| formula | space group | case | functional | remark | result | lab value |
|---|---|---|---|---|---|---|
| LiHf₂N₃ | P3̄m1 | - | PET-OMAD-S+D3(BJ) (machine-learned potential) | - | C44 64.61 GPa; νH 0.230; longitudinal acoustic velocity (polycrystalline average) 5.405 km/s; transverse sound velocity vt of the polycrystalline aggregate 3.201 km/s; Debye temperature from elastic constants 475.9 K | - |
| Mg₂CdI₆ | C2/m | - | DFT-LDA | doubtful: it includes the strain energy of another functional's geometry | formation energy from the elements -1.25 eV/atom | - |
| Sr₂NiI | P2₁/m | - | PET-OMat-S (machine-learned potential) | - | wavenumber of the lowest-lying optical phonon at the Brillouin zone centre (negative if imaginary) 35.71 cm⁻¹ | - |
| TiO₂ | P6₃/mmc | under 8 GPa | DFT (PBEsol) | - | total (electronic + ionic) dielectric constant 6.0 | TiO2 (rutile, P42/mnm) at ambient pressure: static permittivity = 100 (298 K) |
| IrPd4Zn5 | P4/mmm | - | PET-MAD-S 1.6 (machine-learned potential) | - | bulk modulus 145 GPa | - |
| Fe₅Sn | P3̄m1 | -4.5% (0001) biaxial strain | r2SCAN meta-GGA | - | volume per atom 12.5 Å^3/atom | - |
| Cr₄FeIr₄ | Imm2 | - | LDA (VWN) | doubtful: the average over energy may be far from the value at the Fermi level itself, and can even change the other way | N(E) within ~0.2 eV of EF 1.220 states/eV per atom | - |
| C6H7N3O3 | P21/c | +1.6% biaxial strain in the (001) plane | HSE06+D3(BJ) | - | calculated lowest direct bandgap 4.203 eV; orientationally averaged effective hole mass (harmonic average) 5.382 m0 | - |
| La3Au2Sn4 | C2/m | - | r2SCAN+rVV10 | - | formation energy from the elements -0.88 eV/atom | - |
| delafossite CuAlO₂ | R3̄m | uniaxially strained by +3% along [11̄00] | mBJ | doubtful: the result may owe much to the strain of another method's geometry | calculated band gap 2.11 eV | - |
| SbSeI | Pnma | +0.75% (001) biaxial strain | HSE06@PBE | - | calculated lowest direct bandgap 2.058 eV | - |
| Cd₃HgTe₄ | Fmm2 | - | DFT (PBEsol) | - | volume per atom 34.3 Å^3/atom | - |
| V₂Pb | I4/mmm | cell parameters taken from V₂Sn | r2SCAN-L | - | N(E) within ~0.2 eV of EF 0.643 states/eV per atom; mean Fermi velocity ⟨vF⟩ 2.942 10⁵ m/s | - |
| Fe₆NiGe | P4/mmm | - | PET-OMat-S (machine-learned potential) | doubtful: it relaxed to a cell whose proportions differ from the given one's by over 8% | wavenumber of the lowest-lying optical phonon at the Brillouin zone centre (negative if imaginary) 148.4 cm⁻¹ | - |
| C₈H₁₀ | P2₁/c | - | r2SCAN+D3(BJ) | - | volume per atom 8.5 Å^3/atom | volume = 9.18 Å³/atom (160 K, diffraction) |
| FeCo₃Cd₄ | P4/mmm | - | DFT (PBEsol) | - | net spin moment 0.74 μB per atom | - |